Calculated properties

The (11-20) surface of MgZnTe2 (P3m1) (6.6 Å film) was studied in PBEsol, where its ionization energy equals 5.60 eV.
Within r2SCAN, Hf4Ni4AlSn (P4/m) (remark: doubtful: it includes the strain energy of another functional's geometry) is found to have an energy of mixing from Hf2Ni2Sn and Hf2Ni2Al in the P4/mbm structure of -9.336 meV/atom.
A (10-10) thin film of MoN$_2$Ta (about 7 Å thick, with As for the outermost N) was studied in PW91, where its density of states within about 0.2 eV of the Fermi level equals 0.579 states/eV per atom.
A substitutional selenium impurity at the nitrogen site (site 2 of 6) in monoclinic AlB$_5$N$_6$ (Cm, monoclinic) (1 in 18) was studied in rVV10, where its net spin moment of the cell equals 1 μB and its largest spin moment on one atom equals 0.151 μB.
Within r2SCAN, the (11-20) facet of rhombohedral AgAlTe$_2$ (R-3m, rhombohedral) (4.1 Å film) is found to have an ionization energy of 5.83 eV.
Within SevenNet-l3i5+D3(BJ) (machine-learned potential), a substitutional boron impurity at the carbon site (4-fold site) in orthorhombic C$_3$Si$_2$Sn (Imm2, orthorhombic) (1 in 15) is found to have a substitution energy of 0.63 eV.
orthorhombic ordered Ga$_{0.8}$Al$_{0.2}$As (Imm2, orthorhombic) was studied in PBE, where its theoretical band gap equals 0.75 eV. Experimentally, Ga0.8Al0.2As (alloy, F-43m) has a band gap of 1.7 eV (film, host layers of quantum well solar cell).
orthorhombic Cu$_2$NiSn (Pmn2$_1$, orthorhombic) was studied in MACE-MPA-0 (machine-learned potential), where its bulk modulus equals 126 GPa.
Within HSE06@PBE, a substitutional sulfur impurity at the selenium site (site 1 of 2) in γ-InSe (1 in 14) is found to have a theoretical widest gap near the Fermi level of 0.822 eV and a theoretical gap between filled and empty levels of 0.822 eV. Experimentally, undoped InSe (γ, R3m) has a band gap of 1.25 eV (single crystal, 298 K, PL peak energy, exfoliated multilayer flake about 20 nm thick, photoluminescence).
The (100) facet of orthorhombic MoNiPt (Imm2, orthorhombic) (5.4 Å film) was studied in r2SCAN, where its work function equals 4.78 eV.
Within PBEsol, the (10-10) facet of rhombohedral CHf$_2$O (R-3m, rhombohedral) (5.6 Å film) is found to have a surface energy of 2.78 J/m².
monoclinic Al$_6$AsP$_2$Sb$_3$ (Cm, monoclinic) was studied in PBE, where its formation energy equals -0.31 eV per atom.
Within PBE+D3(BJ), monoclinic As$_3$Br$_3$Sb$_4$ (C2/m, monoclinic) is found to have a density of states within about 0.2 eV of the Fermi level of 0.147 states/eV per atom.
The (100) surface of Ga2Al3Sb5 (C2) (19.4 Å film) was studied in PW91, where its ionization energy equals 4.49 eV.
Within PBE, the (11-20) surface of wurtzite CdS (P63mc) (6.3 Å film) is found to have an electron affinity of 4.11 eV. In experiments on CdS (P63mc), the electron affinity is 4.5 eV.
Within PBEsol, the (11-20) facet of rhombohedral Ge$_2$SbV (R3m, rhombohedral) (3.6 Å film) is found to have a mean distance to the nearest neighbour of 2.521 Å, a distance between the film's outermost nuclei of 2.917 Å and a shortest distance between two atoms of 2.470 Å.
Within PBE, delafossite CrO$_2$Pd (remark: not the ground state) is found to have a density of states within about 0.4 eV of the Fermi level of 0.441 states/eV per atom, a spin polarisation near the Fermi level of 31.93 % and a largest spin moment on one atom of 2.755 μB. In experiments on it, the ordered moment is 2.2 μB (for Cr, at 2 K, by neutron diffraction, on a single crystal).
A substitutional lithium impurity at the nickel site in rhombohedral NiO (R-3m, rhombohedral) (1 in 14) was studied in PBEsol, where its theoretical widest gap near the Fermi level equals 0.527 eV and its theoretical gap between filled and empty levels equals 0.000 eV. Experiment gives undoped NiO (R-3m) a band gap of 3.86 eV (powder, diffuse reflectance).
A sheet of Pt4SeS7 (P3m1) (1 layer) was studied in PET-OMat-S+D3(BJ) (machine-learned potential), where its cleavage energy equals 0.61 J/m².
Within BLYP, hexagonal GaRu$_3$ (P6$_3$/mmc, hexagonal) (remark: doubtful: it includes the strain energy of another functional's geometry) is found to have a formation energy of 0.15 eV per atom.
Within PBEsol, Bi substituting for V (site 2 of 2) in TiV3O8 (C2/m) (1 in 9) is found to have a substitution energy of 4.67 eV.
hexagonal AgO$_2$Rh (P6$_3$/mmc, hexagonal) was studied in MACE-MPA-0+D3(BJ) (machine-learned potential), where its volume equals 12.9 Å³ per atom.
Within PBE+D3(BJ), a sheet of SbNbSe4 (P2/m) (1 layer) is found to have a mean distance to the nearest neighbour of 2.627 Å, a height between the outermost atoms of 3.169 Å, a lattice constant a of 3.678 Å and a lattice constant b of 6.743 Å.
A sheet of GeSb2Se2Te2 (R3m) (1 layer) was studied in rev-vdW-DF2, where its formation energy equals 0.02 eV per atom.
Pb substituting for In in InAlO3 (R3c) (1 in 8) was studied in RPBE (remark: doubtful: it includes the strain energy of another functional's geometry), where its substitution energy equals 2.35 eV.
alpha-OSn was studied in PBE+D3(BJ), where its volume equals 17.3 Å³ per atom. In the lab, OSn (P4/nmm) shows a volume of 18.13 Å³/atom (296 K, diffraction).
monoclinic Cs$_2$Se$_4$Te (C2/m, monoclinic) was studied in PBEsol, where its highest zone-centre vibration of the computed cell equals 251.3 cm⁻¹.
Within HSE06+D3(BJ)-ATM, the (10-10) surface of Sc2InN3 (P-3m1) (8.4 Å film) is found to have an ionization energy of 3.99 eV.
Within PBEsol, tetragonal Br$_5$ClK$_2$W (I4mm, tetragonal) (remark: doubtful) is found to have a density of states within about 0.4 eV of the Fermi level of 0.760 states/eV per atom.
The (010) surface of Hf2NiCu (Amm2) (8.1 Å film) was studied in PBEsol, where its mean distance to the nearest neighbour equals 2.558 Å, its distance between the film's outermost nuclei equals 6.749 Å and its shortest distance between two atoms equals 2.498 Å.
A freestanding sheet of CdI2-type Br$_2$Fe (P-3m1, trigonal) (2 layers) was studied in rev-vdW-DF2, where its work function equals 5.42 eV.
A neutral O interstitial in KLiTi4O8 (F-43m) (28-atom cell) was studied in PBE, where its largest shift of a host atom equals 1.319 Å.